According to PBE, AuCuSn2 (space group C2/m) (-3% uniaxial strain along [001]) has a lattice constant a of 22.77 Å, a lattice constant b of 4.330 Å, a lattice constant c of 5.183 Å, a density of 9.706 g/cm³, a mean distance to the nearest neighbour of 2.687 Å and a shortest distance from Au to its first shell of neighbours of 2.592 Å. According to GLLB-SC, PbGeO2 (space group Pnma) (constrained to the CdGeO2 lattice) has a hole mass (harmonic mean over directions) of 0.554 m_e. According to r2SCAN, Mo5B2Si (space group I4/mcm) ((001) biaxial strain, ε = -2.4%) has a volume of 12 Å³/atom. In experiments on unstrained Mo5B2Si (I4/mcm), the volume is 12.46 Å³/atom (diffraction). According to PBEsol, InGaAlP3 (space group Cm) has a longitudinal speed of sound in a polycrystal of 5.928 km/s, a transverse speed of sound in a polycrystal of 3.319 km/s and an elastic Debye temperature of 393.6 K.